First-principles data

rVV10 run on SrPbSCl2 (P2/m, #10) finished: atomic volume = 30 Å^3/atom
PBEsol run on Gd2CoAl4Si2 (I4/mmm, #139) finished: atomic volume = 18 Å^3/atom
HSE06 run on NaGaTe2 (P-4m2, #115), -0.5% biaxial strain in the (001) plane finished: atomic volume = 34 Å^3/atom
LDA run on Hg2ZnTe3 (P-3m1, #164) finished: atomic volume = 25 Å^3/atom
PBEsol run on CaSnO3 (P4/mbm, #127) finished: atomic volume = 13 Å^3/atom [experimental value: CaSnO3 (Pm-3m): volume 10.97 Å³/atom (diffraction)]
r2SCAN run on ordered Y2Si2.5Ge0.5 (C2/m, #12) finished: atomic volume = 20 Å^3/atom
r2SCAN run on IrPtNi4Al6 (I4mm, #107) finished: atomic volume = 13 Å^3/atom
r2SCAN run on W2Mo3N5 (P-6m2) finished: atomic volume = 10 Å^3/atom